First-principles data

- Cl1 K1 S1 Sr1 (R3m): r2SCAN (remark: doubtful) hole eff. mass (directional harmonic avg.) 1.806 m0
- LaAu2AgAl2 (P-3m1): PBEsol electron-phonon resistivity at 300 K 23.8 μΩ-cm
- Au2 S1 (Pn-3m): rMS-RPBEl cell volume per atom 24.7 Å³/atom; vs lab value: volume = 21.09 Å³/atom (diffraction)
- Co1 Ni3 (Pm-3m), keeping the Ni$_3$Sn lattice: PET-OMat-S (machine-learned potential) wavenumber of the lowest-lying optical phonon at the Brillouin zone centre (negative if imaginary) 128.3 cm-1